Crystal & Symmetry & Case & lab value & Method & Remark & Result \\
\hline
InSb & Imm2 & (100) surface, 11.2 Å film & InSb (zinc blende, F-43m): work function = 4.77 eV & DFT-PBEsol & - & work function Φ 4.2 eV \\
Al₂AsSb & R3m & - & - & PET-OMAD-S (machine-learned potential) & - & volume per atom 26 Å3/atom \\
K₄NaCl₅ (100) surface & C2/m & slab thickness = 12.8 Å & - & DFT (LDA) & - & ionisation energy 4.6 eV \\
TiRuGe & P4/nmm & zinc substituting for germanium (ZnGe), sublattice concentration 1/8 & - & DFT-PBEsol & - & density of electronic states g(E) within roughly 0.4 eV on either side of the Fermi level 0.584 states/eV per atom \\
AlGa₃P₄ & P4̄3m & - & - & GFN1-xTB (tight binding) & - & speed of sound (longitudinal, polycrystalline) 5.981 km s⁻¹; polycrystalline transverse sound velocity 3.366 km s⁻¹; Debye temperature (elastic) 396.7 K \\
AuCuSn₂ & R3 & neutral copper vacancy (VCu) (site 3 of 3), 24 atoms per supercell & - & SCAN & - & density of electronic states g(E) within roughly 0.4 eV on either side of the Fermi level 0.355 states/eV per atom \\
GaAlTeO6 & P-421m & (100) surface, 9.1 Å film & - & HSE06@PBE & - & ionisation energy 9.1 eV \\
Sn₃SSe₅ & R3 & freestanding sheet, 1L & - & DFT-r2SCAN & doubtful & EA 5.2 eV \\
Ruddlesden-Popper barium orthostannate & I4/mmm & - & - & HSE06@PBE & - & theoretical band-gap energy 4.3 eV \\
Bi2Te3 & R-3m & sheet, 1 layer & Bi2Te3 (rhombohedral tetradymite, R-3m): band gap = 0.14 eV (film, 10 layers, 300 K, ARPES) & PBE0@PBE & - & theoretical band-gap energy 2.1 eV \\
HfZrS2Te2 & Pm & sheet, 2 layers & - & optB88-vdW & doubtful & work function Φ 5.1 eV \\
hexagonal-diamond germanium (101̄1) surface & P6₃/mmc & 10.9 Å slab, dangling bonds saturated with H & - & DFT-PBE & - & centre-to-centre vertical distance between the film's highest and lowest atoms other than hydrogen 10.66 Å; minimum interatomic distance excluding H atoms 2.467 Å \\
GeSiO₄ & C222₁ & neutral oxygen vacancy (VO) (site 1 of 2), 24 atoms per supercell & - & DFT-PBE & - & mean outward NN displacement Δr around the defect -0.288 Å; greatest distance moved by any host atom 0.654 Å \\
Be₂₄HfMn & C2/m & germanium substituting for beryllium (GeBe) (site 5 of 10), sublattice concentration 1/24 & - & DFT-PBE & - & density of electronic states g(E) within roughly 0.4 eV on either side of the Fermi level 0.193 states/eV per atom; spin polarisation of the electronic states near the Fermi level 0.06 %; net spin magnetic moment per cell 2.047 μB; largest local magnetic moment (spin contribution) 2.441 μB \\
W3Te4S2 & - & sheet & - & DFT-PBEsol & - & EA 3.6 eV \\
Ga₄Al₄N₂As₅P & Cm & - & - & RPBE & doubtful: it includes the strain energy of another functional's geometry & E_f -0.4 eV per atom \\
Hf₄TlSn₂ & Cmmm & - & - & DFT (LDA) & doubtful: it includes the strain energy of another functional's geometry & energy relative to the composition-weighted average of Hf₄Tl₃ and Hf₄Sn₃ in their P6/mmm forms -8.145 meV/atom \\
Li₃Cl₂Br & I4/mmm & - & - & DFT-PBEsol & - & bulk modulus B0 33 GPa \\
Sr2RuHfO6 & I4/m & F substituting for O (4-fold site), 8.33% F & - & AM05 & doubtful: the average over energy may be far from the value at the Fermi level itself, and can even change the other way & density of electronic states g(E) within roughly 0.4 eV on either side of the Fermi level 0.345 states/eV per atom; spin polarisation of the electronic states near the Fermi level -57.80 % \\
perovskite potassium zinc fluoride & Pm3̄m & - & volume = 13.29 Å³/atom (diffraction) & DFT (LDA) & - & volume per atom 13 Å3/atom \\
PtNi₃Si₄ & Pm & gold substituting for nickel (AuNi) (site 2 of 3), dopant: Au, 8.33% & - & DFT-r2SCAN & - & density of electronic states g(E) within roughly 0.4 eV on either side of the Fermi level 0.282 states/eV per atom \\
In₄TeSSe₂ & Cm & freestanding sheet, 2-layer & - & PBE+D4 & - & CBM effective mass 0.17 mₑ \\
Al7AsSb6 & R3m & neutral Al vacancy (site 2 of 7), 42-atom cell & - & DFT-PBEsol & doubtful: it relaxed to a cell whose proportions differ from the given one's by over 8% & theoretical width of the largest electronic gap close to EF 0.839 eV; theoretical ε(lowest unoccupied) − ε(highest occupied) 0.000 eV \\
Fe₃Co₂ (010) surface & Fmmm & slab thickness = 4.0 Å & - & DFT-PBEsol & doubtful & surface energy γ 2.1 J m⁻² \\
magnesium phosphide (112̄0) surface & P3̄m1 & slab thickness = 8.3 Å & - & PBE0@PBE & - & ionisation energy 5.1 eV \\
ZnCd₃Te₄ & Pm3̄m & - & - & PBE+D3(BJ) & doubtful: it includes the strain energy of another functional's geometry & E_f -0.2 eV per atom \\
WAl₅ & P6₃22 & indium substituting for aluminum (InAl) (site 2 of 3), sublattice concentration 1/30 & - & DFT-PBE & - & density of electronic states g(E) within roughly 0.4 eV on either side of the Fermi level 0.194 states/eV per atom \\
W2MoS3Se3 & Cm & sheet, 2 layers & - & PBE+D3(BJ) & doubtful & EA 3.6 eV \\
CdHg2SeTe2 & P3m1 & (11-20) surface, 4.6 Å film & - & MACE-MPA-0 (machine-learned potential) & - & surface energy γ 0.1 J m⁻² \\
B₂NAs & Pm & - & - & r2SCAN+rVV10 & - & density of electronic states g(E) within roughly 0.4 eV on either side of the Fermi level 0.112 states/eV per atom \\
HfZrS₄ & P3̄m1 & arsenic substituting for sulfur (AsS) (next to 3 Zr), sublattice concentration 1/16 & - & PET-OMat-S+D3(BJ) (machine-learned potential) & - & substitution energy 2.8 eV \\
Ti5Ge3 & P63/mcm & neutral Ge interstitial, 32-atom cell, Ge-rich & - & DFT-PBEsol & - & formation energy E_f -0.5 eV \\